DFT results

compound  space group  case  measured  theory  remark  result
magnesium zirconium nitride Mg$_{2}$ZrN$_{2}$  #164  -  -  r2SCAN+rVV10  -  G 63 GPa; Young's modulus of elasticity 161 GPa
ScZrTc4  P63mc  spin-orbit: if heavy  -  isotropic Eliashberg theory in r2SCAN  -  isotropic Eliashberg T$_{c}$ (r2SCAN, SOC-corrected where applicable) 14.0 K
alpha-Y2Si2O7  P-1  -  volume 11.89 Å³/atom (diffraction)  r2SCAN, at 300 K with vibrations  -  r2SCAN volume at 300 K including vibrational effects 12.06 Å3/atom
chalcopyrite In$_{0.5}$Ga$_{0.5}$As  -  -  -  r2SCAN+rVV10  -  largest principal value of the r2SCAN BTE lattice thermal conductivity tensor at 300 K 17.28 W m⁻¹ K⁻¹
Cs$_{3}$LiZnSe$_{2}$I$_{2}$  #119  -  -  r2SCAN  -  formation energy per atom -1.48 eV per atom
copper beryllium oxide CuBeO$_{2}$  #131  -  -  r2SCANh  -  calculated E$_{gap}$ 2.56 eV
TaSbN$_{2}$  #166  -  -  r2SCAN+rVV10  -  magnetic moment per atom 0.00 μB/atom
potassium osmium nitride K$_{3}$OsN$_{3}$  #176  -  -  r2SCAN  -  volume per atom 23.0 Å3/atom
strontium copper oxide SrCu$_{2}$O$_{3}$  #65  -  -  r2SCAN+U  without scattering by spins  κ$_{ph}$,a (300 K, r2SCAN+U BTE) 12.70 W m⁻¹ K⁻¹; b-axis κ$_{L}$ at 300 K from the phonon BTE with r2SCAN+U 8.61 W m⁻¹ K⁻¹; c-axis lattice thermal conductivity at 300 K from the Boltzmann transport equation with r2SCAN+U 4.62 W m⁻¹ K⁻¹; r2SCAN+U Boltzmann-transport lattice thermal conductivity κ$_{l}$ along the highest-κ direction at 300 K 12.70 W m⁻¹ K⁻¹; orientation-averaged κ$_{ph}$ at 300 K with all elements monoisotopic (Boltzmann transport, r2SCAN with a Hubbard U correction) 8.71 W m⁻¹ K⁻¹
SiTeSe  P21/c  -  -  HSE06  -  calculated minimum direct band gap 2.20 eV
gadolinium magnesium ruthenium boride GdMgRuB$_{6}$  #51  -  -  r2SCAN  the magnetic order is undecided  max. atomic moment 6.95 μ_B; magnetization 0.90 T; unsigned degree of spin polarisation at E$_{F}$ 5 %; energy advantage of parallel spin alignment over the best alternative arrangement 2 meV per magnetic atom
copper zinc gallium selenide CuZn$_{2}$GaSe$_{4}$  #111  -  -  r2SCAN  -  calculated density 5.41 g cm⁻³; E$_{coh}$ per atom 3.18 eV per atom